Simulation summary

r2SCAN shifted to the HSE06 gap gives β-gallium sesquiselenide a refractive index at 589 nm (perpendicular to the bc plane) of 2.84, a refractive index at 589 nm (along b) of 2.86 and a refractive index at 589 nm (along c) of 2.99. In experiments on Ga2Se3 (F-43m), the refractive index is 2.7 (Wemple-DiDomenico fit to the index from reflectance below the gap).
r2SCAN+U shifted to the HSE06 gap predicts that triclinic Ca1 O4 V2 (No. 1) has a refractive index at long wavelengths of 2.05, an electronic permittivity of 4.20, a refractive index at 589 nm of 2.15, a birefringence at long wavelengths of 0.050, a birefringence at 589 nm of 0.074 and an onset of direct absorption at 1 per μm of 2.52 eV.
r²SCAN predicts that rhombohedral Hf3 N8 Nb1 Sc3 (No. 166) has a colour CIELAB (L*) of 46, a colour CIELAB (a*) of -5, a colour CIELAB (b*) of -26 and a colour CIELAB (C*) of 27.
r²SCAN gives monoclinic Ca1 Ir1 Y1 (No. 12) an interband ε2 (0.5 eV) of 29, an interband ε2 (0.75 eV) of 28, an interband ε2 (1 eV) of 22, an interband ε2 (1.25 eV) of 20, an interband ε2 (1.5 eV) of 19 and an interband ε2 (2 eV) of 16.